Calculated properties

Calculations on PbZnIn2Se4 (space group Cmc21) with r2SCAN+rVV10 yield a density of 6.39 g/cm³, an energy above competing phases of 114 meV/atom and a cohesive energy of 3.20 eV/atom.

Measurements on TiCdO3 (R-3) find a density of 5.8 g/cm³ (ilmenite). Measurements on TiCdO3 (R-3) find a band gap of 3.98 eV (film, 125.07 nm, UV-Vis transmission). Calculations on ilmenite-type TiCdO₃ with HSE06 hybrid DFT yield a theoretical least direct gap of 4.76 eV, a density of 5.87 g/cm³ and an energy above competing phases of -20 meV/atom.

Calculations on Zn₂SiS₄ (space group Pmc2₁) with r2SCAN meta-GGA yield a volume of 20.7 Å³/atom.

Calculations on MnLuSi₂ (space group Cmcm) with r2SCAN meta-GGA yield a largest atomic moment of 2.22 μB, a magnetisation of 0.39 T, a size of the spin polarisation at Fermi level of 2 % and a lead of parallel spins over the best other order of 0.0 meV per magnetic atom.

With r2SCAN meta-GGA, we obtain for InAgLu (space group P-62m) a net magnetic moment of 0.00 μB/atom.

With r2SCAN meta-GGA, we obtain for CsSbOF₄ (space group Imma) a density of 4.29 g/cm³ and a cohesive energy of 3.95 eV/atom.

Calculations on double perovskite CaBa₂TeO₆ with AFQMC on the volume (against r2SCAN) yield a correction by AFQMC to the volume of -0.9 %.

With r2SCAN meta-GGA, we obtain for SnTaCs₃P₄ (space group Cmm2) a density of 3.98 g/cm³, an energy above competing phases of 122 meV/atom and a cohesive energy of 3.52 eV/atom.

Calculations on AlAuNb (space group P4₁22) with r2SCAN meta-GGA yield a volume of 16.5 Å³/atom.

With r2SCAN+U, we obtain for AlMnBO₄ (space group Pnma) a shear modulus of 90 GPa and a Young's modulus of 232 GPa.

Calculations on Al₄Sc₂O₉ (space group P-3c1) with r2SCAN meta-GGA yield a volume of 9.6 Å³/atom.

With PBEsol+DMFT at 600 K with J = 0.3 eV, we obtain for NiLaO₃ (space group Pnma) (j: 0.3, double counting: following, kelvin: 600) a magnetic ions' share of the states at the poorer edge of the gap by DMFT, taken as 0 if there is no gap or a wide band sets it of 0.0 %.

Calculations on TlAuSe (space group Cmcm) with DFT (PBEsol) yield a formation energy of -0.15 eV/atom.

Calculations on OsMn₂Si (space group F-43m) with r2SCAN meta-GGA yield a volume of 12.2 Å³/atom.

With DFT (PBE), we obtain for Lu5Mn2O12 (space group C2/m) a density of 8.44 g/cm³, an energy above competing phases of -18 meV/atom, a cohesive energy of 6.38 eV/atom and a states at Fermi level of 0.43 per eV per atom.

Calculations on LaI2 (space group P-3m1) with r2SCAN+rVV10 yield a largest atomic moment of 0.04 μB, a magnetisation of 0.01 T, a size of the spin polarisation at Fermi level of 7 % and a lead of parallel spins over the best other order of 0.0 meV per magnetic atom.